RuAgF6 [#148] (+2.4% uniaxial strain along [0001]) was studied in SCAN (remark: doubtful: the run may have ended in a false, metastable or unconverged electronic or spin state), where its calculated bandgap energy equals 0.00 eV.
Within MS2, γ-trititanium pentoxide is found to have a calculated bandgap energy of 0.00 eV. In experiments on Ti3O5 (C2/m), the band gap is 0.3 eV (single crystal, 295 K, onset of optical conductivity from polarized reflectivity).
Fe2Co5Ni [#139] (-3% uniaxial strain along [001], other dimensions held) was studied in PBEsol, where its calculated bandgap energy equals 0.00 eV.
Within HSE06, TaCu [R-3m] is found to have a calculated bandgap energy of 0.00 eV.
Within r²SCAN+D3(BJ), P2SeS2O2 [#15] is found to have a calculated bandgap energy of 0.00 eV.
Within GW (G0W0@HSE06), hexagonal lithium peroxide [#194] (-4.5% biaxial strain in the (10-10) plane, other dimensions held) is found to have a calculated bandgap energy of 7.02 eV. Measurements on unstrained LiO (P63/mmc) find an optical gap of 3.0 eV (powder, 295 K, UV/Vis diffuse reflectance).
Within WC, LaTaN2O [#154] is found to have a calculated bandgap energy of 1.31 eV. Measurements on LaTaN2O (perovskite) find an optical gap of 2.0 eV (powder, from absorption onset wavelength, diffuse reflectance).
Within revPBE0, Yb2CN2O2 [P-3m1] (remark: 4f levels left out) is found to have a calculated bandgap energy of 6.21 eV.
ZnPtF6 [R-3] (on the lattice of NiPtF6) was studied in PBEsol+U, where its calculated bandgap energy equals 2.12 eV.
C46H26Br6N8O12 [#2] (at 1 GPa) was studied in DD-r²SCANH, where its calculated bandgap energy equals 3.21 eV.
Within HSE06, CsAlS2 [#15] (-1.5% uniaxial strain along [010]) is found to have a calculated bandgap energy of 4.54 eV.
α-SrSiO3 [C2/c] (+1.2% uniaxial strain along [010]) was studied in SOGGA, where its calculated bandgap energy equals 4.60 eV.
In2Ga2Se3S [#42] was studied in HSE06, where its calculated bandgap energy equals 0.29 eV.
Within r2SCAN, Ni5Ag3 [#65] (on the lattice of Ni5Cu3) is found to have a calculated bandgap energy of 0.00 eV.
Within HSE06, Nb4W5 [#139] (+3.6% uniaxial strain along [110], other dimensions held) is found to have a calculated bandgap energy of 0.00 eV.
W4S4Te3Se [#8] (-1.6% uniaxial strain along [010]) was studied in HSE06+D3(BJ), where its calculated bandgap energy equals 0.30 eV.
Within PBEsol+DMFT, L12 CrPd3 (+0.8% biaxial strain in the (001) plane) is found to have a calculated bandgap energy of 0.00 eV.
C20H10N4O2 [#2] was studied in PBEsol+D3, where its calculated bandgap energy equals 1.16 eV.
Within MS1, La2AsBi [#123] (on the lattice of Y2AsBi) is found to have a calculated bandgap energy of 0.00 eV.
Be2Zn3S5 [#160] (+2.4% uniaxial strain along [0001]) was studied in HSE06, where its calculated bandgap energy equals 3.72 eV.
Within rev-vdW-DF2, Hf4SnS9Se [P3m1] is found to have a calculated bandgap energy of 0.37 eV.
Within rSCAN, V3Cr2C2N3 [R3m] is found to have a calculated bandgap energy of 0.00 eV.
Within rVV10, NiSbSe4 [C2/m] is found to have a calculated bandgap energy of 0.00 eV.
tantalum monosulfide (TaS) [#109] was studied in HSE12s, where its calculated bandgap energy equals 0.00 eV.